First-principles data

crystal; space group; method; theoretical energy band gap [eV]; expt.
KLiF2; P4/nmm; HSE06; 9.05; -
Sr6CaZr(BO3)6; R-3; r2SCAN; 4.86; -
Al2Te3; R-3c; HSE06; 0.71; Al2Te3 (phase not stated): band gap 2.4 eV
MgInGaTe4; I-4; HSE06; 2.12; -
SrMg2N2; P-3m1; r2SCAN; 2.42; -
Ag4TeSe5; P-1; HSE06; 0.54; -
PtTa11N12; R32; r2SCAN; 0.00; -
ullmannite NiSbS; -; HSE06; 0.00; band gap 0 eV (metallic, no gap)
LiAuS; Fddd; DD-r2SCANH with spin-orbit coupling; 2.15; -
Ti(CO3)2; P2_1/c; DD-r2SCANH; 4.51; -
half-Heusler ThRhSb; -; r2SCAN; 0.91; -
K2AgTaTe4; Fddd; HSE06; 2.02; -